Computed values

Mo2InSn3 (Fmm2) by HSE (remark: without LO-TO splitting) => top optical phonon 231 cm⁻¹
monoclinic hafnium(IV) oxide, -1.2% uniaxial strain parallel to [100] by GGA-PBEsol (remark: without LO-TO splitting) => top optical phonon 772 cm⁻¹ [experiment: unstrained HfO2 (P21/c): highest zone-centre phonon = 773 cm⁻¹ (Raman scattering)]
Pb2Si3Ge5 (R3m, rhombohedral) by r²SCAN (remark: without LO-TO splitting) => top optical phonon 387 cm⁻¹
BaCaAg2Te2F2 (P4mm) by r²SCAN (remark: without LO-TO splitting) => top optical phonon 261 cm⁻¹
LiFeHf2O6 (R3) by HSE (remark: without LO-TO splitting) => top optical phonon 723 cm⁻¹
In2B4As3Sb3 (P3m1) by GGA-PBEsol (remark: without LO-TO splitting) => top optical phonon 628 cm⁻¹
Hf2Zr2CN3 (P3m1, trigonal) by SevenNet-l3i5 (machine-learned potential) (remark: without LO-TO splitting) => top optical phonon 700 cm⁻¹
NbOIBr2 (C2, monoclinic) by r2SCAN+D3(BJ) (remark: without LO-TO splitting) => top optical phonon 593 cm⁻¹